Computed values

With DFT (r2SCAN), we obtain for WRe2O6 (space group P42/mnm) a volume of 11 Å³ per atom.
With DFT (r2SCAN), we obtain for A15 Mo3Ge (space group Pm-3n) a volume of 15 Å³ per atom.
Experimentally, Ca2Nb2O7 (P21) has a volume of 12.75 Å³/atom (diffraction). Calculations on Ca2Nb2O7 (space group P21) with DFT (r2SCAN) yield a volume of 13 Å³ per atom.
Calculations on Y12Cu5Sn (space group Immm) with DFT (r2SCAN) yield a volume of 26 Å³ per atom.
Calculations on RuOCl2 (space group Immm) with HSE06+D3 yield a volume of 18 Å³ per atom.
With hybrid DFT (HSE06), we obtain for ZnGaGeN3 (space group P21) a volume of 11 Å³ per atom.
With DFT (r2SCAN), we obtain for YTiRuO6 (space group P21/c) a volume of 11 Å³ per atom.
Calculations on Sc2MoOs3 (space group P-3m1) with r²SCAN+rVV10 yield a volume of 16 Å³ per atom.
Experiment gives LaGaO3 (R-3c) a volume of 11.91 Å³/atom (diffraction). With DFT (r2SCAN), we obtain for rhombohedral LaGaO3 a volume of 12 Å³ per atom.
Calculations on CdZnSeS (space group R3m) with DFT (r2SCAN) yield a volume of 24 Å³ per atom.
With DFT (r2SCAN), we obtain for Ge2IrO6 (space group P42/mnm) a volume of 10 Å³ per atom.
With DFT (r2SCAN), we obtain for Na2MnTiS4 (space group P2/m) a volume of 19 Å³ per atom.
With r²SCAN+rVV10, we obtain for Bi2GeTeO8 (space group P-1) a volume of 12 Å³ per atom.
Calculations on MgMo2(OH)Te4Br (space group P3m1) with HSE06+D3 yield a volume of 20 Å³ per atom.
With DFT (r2SCAN), we obtain for Re2Mn3Si (space group P63/mmc) a volume of 12 Å³ per atom.
With DFT (r2SCAN), we obtain for X1-Nd2SiO5 a volume of 14 Å³ per atom.